Crystal, Space group, Case, Theory, Remark, Result, measured
hcp Cu, -, -, PBE, -, elastic constant C13 85.67 GPa; elastic constant C33 246.5 GPa; elastic constant C44 41.91 GPa; Poisson's ratio (Hill average) 0.340; longitudinal speed of sound in a polycrystal 4.823 km/s; transverse speed of sound in a polycrystal 2.375 km/s, "Cu (Fm-3m): transverse speed of sound 2.3 km/s (rolled); Cu (fcc, Fm-3m): Poisson's ratio 0.34 (298 K); Cu (phase not stated): longitudinal speed of sound 4.76 km/s (bulk (plate) velocity, annealed)"
B2 FeV, -, -, AM05, -, net moment 0.36 μB per atom, "saturation moment per atom 0.49 μB (CuZn type, 0 K, ordered state)"
monoclinic CGe4Sn, C2, -, SevenNet-l3i5 (machine-learned potential), -, shear modulus (Hill average) 11.96 GPa; Young's modulus (Hill average) 31.93 GPa, -
monoclinic AlBN2, Cm, -1% biaxial strain in the (001) plane, PW91, -, mean electron mass 0.76 electron masses, -
monoclinic Al3Cd2InO8, Cm, -, PBEsol+D3, doubtful: it includes the strain energy of another functional's geometry, energy of formation -2.18 eV per atom, -
trigonal ordered Ga0.375Al0.625As, P3m1, P3m1 order with 25% unlike pairs, HSE06@PBE, -, calculated smallest direct gap 1.776 eV, -
vacancy-ordered double perovskite Cl6Cs2Sn, -, on the lattice of Tl2SnCl6, PBE, without LO-TO splitting, top optical phonon 290 cm⁻¹, "unstrained Cl6Cs2Sn (vacancy-ordered double perovskite, Fm-3m): highest zone-centre phonon 308 cm⁻¹ (powder, Raman spectroscopy)"
monoclinic GeN4Si2, P21/m, -0.5% biaxial strain in the (100) plane, PBE, -, longest distance from N to its first shell of neighbours 1.865 Å; strain normal to the (100) plane 0.367 %, -
cubic Ni, Fm-3m, -, PBEsol, -, density of states within about 0.2 eV of the Fermi level 1.626 states/eV per atom; mean Fermi velocity 2.901 10⁵ m/s; spin polarisation near the Fermi level -78.79 %; shear modulus (Hill average) 109.0 GPa; Young's modulus (Hill average) 282.7 GPa; elastic constant C11 320.6 GPa, "shear modulus 80 GPa, Young's modulus 207 GPa, C11 250.8 GPa (fcc, single crystal, 300 K)"
pyrite-type Bi2Pt, Pa-3, -, PBE, -, calculated band gap 0.00 eV, "band gap 0 eV (β, a metal, no gap)"
cubic AlLa3, Pm-3m, -, PET-OMat-S (machine-learned potential), -, shear modulus (Hill average) 18.25 GPa; Young's modulus (Hill average) 46.74 GPa; elastic constant C11 50.59 GPa; elastic constant C12 28.01 GPa; elastic constant C44 25.17 GPa; Poisson's ratio (Hill average) 0.281, -
monoclinic ordered Mg0.5Zn0.5O, Cm, -1% biaxial strain in the (001) plane, PET-MAD-S 1.6+D3(BJ) (machine-learned potential), -, volume 11.6 Å³ per atom, -
Sn3Si5, P-43m, +1.2% uniaxial strain along [111], PBEsol, -, lattice constant a 5.863 Å; density 4.092 g/cm³; mean distance to the nearest neighbour 2.472 Å; shortest distance from Si to its first shell of neighbours 2.403 Å; longest distance from Si to its first shell of neighbours 2.596 Å; mean transverse strain -0.233 %, -
Ni2In3, P-3m1, at 9 GPa, PBEsol, -, "density of states within about 0.2 eV of the Fermi level 0.304 states/eV per atom; Drude plasma energy (mean over directions) 5.459 eV; Drude plasma energy (in the basal plane) 5.835 eV; Drude plasma energy (along c) 4.615 eV; resistivity times mean free path, ρλ (mean over directions) 13.25 10⁻¹⁶ Ω m²; resistivity times mean free path, ρλ (in the basal plane) 11.83 10⁻¹⁶ Ω m²", -
Ta2Nb2TiWN6, P-6, -, LDA, -, density of states within about 0.4 eV of the Fermi level 0.147 states/eV per atom, -
tetragonal Al8CoNi3, P4/mmm, -, SevenNet-l3i5 (machine-learned potential), -, bulk modulus 107 GPa, -
Mg2TlAlCl8, Cmmm, at 1 GPa, PBEsol, -, volume 23.5 Å³ per atom, -
trigonal CrGeMnP, P3m1, -, r2SCAN, not the ground state, density of states within about 0.2 eV of the Fermi level 0.536 states/eV per atom; mean Fermi velocity 2.523 10⁵ m/s; spin polarisation near the Fermi level -42.75 %; largest spin moment on one atom 2.272 μB, -
orthorhombic ClHOTi, Pmm2, -, BLYP, -, energy of formation -1.40 eV per atom, -
Mn5FeSn2, Amm2, +2% uniaxial strain along [010], PBEsol, -, "density of states within about 0.2 eV of the Fermi level 0.808 states/eV per atom; spin polarisation near the Fermi level 20.54 %; largest spin moment on one atom 1.660 μB; energy relative to the unstrained cell 3.160 meV/atom; uniaxial stress, positive in tension 3.740 GPa", -
hexagonal GeSe, P63mc, -, SCAN, doubtful: it includes the strain energy of another functional's geometry, energy relative to the Pnma structure 131.9 meV/atom, -
spinel ZnCr2S4, Fd-3m, -, r2SCAN, -, volume 17.9 Å³ per atom, volume 17.78 Å³/atom (diffraction)
orthorhombic CoNi2Si6, Immm, +1% uniaxial strain along [100], PET-OMat-S (machine-learned potential), -, volume 13.1 Å³ per atom, -
InGaS2, -, sheet, PBEsol, doubtful, electron affinity 4.52 eV, -
trigonal ordered Mg0.5Zn0.5Se, P3m1, +0.75% uniaxial strain along [0001], PBE, -, volume 25.3 Å³ per atom, -
triclinic AlGa2O6Sc, P1, +1.5% biaxial strain in the (100) plane, PBE0+D3(BJ)-ATM, -, calculated band gap 5.51 eV, -
trigonal HgMg5Se2Te4, P3m1, -, HSE06, -, calculated band gap 1.35 eV, -
monoclinic Co2IrNi, P21/m, -, PBEsol, -, density of states within about 0.2 eV of the Fermi level 1.284 states/eV per atom; spin polarisation near the Fermi level -21.60 %; largest spin moment on one atom 1.639 μB, -
trigonal LuO3Y, P3m1, -0.5% uniaxial strain along [11-20], PBE, -, volume 13.4 Å³ per atom, -
trigonal AuPdSn2, P-31m, at 6 GPa, PBE, -, volume 21.0 Å³ per atom, -
CoAgZn2, P4/mmm, +1% biaxial strain in the (001) plane, PW91, without LO-TO splitting, top optical phonon 225 cm⁻¹, -
Mg3ZnO4, P4/mmm, -, MACE-MPA-0 (machine-learned potential), -, energy relative to the Cmmm structure 4.56 meV/atom, -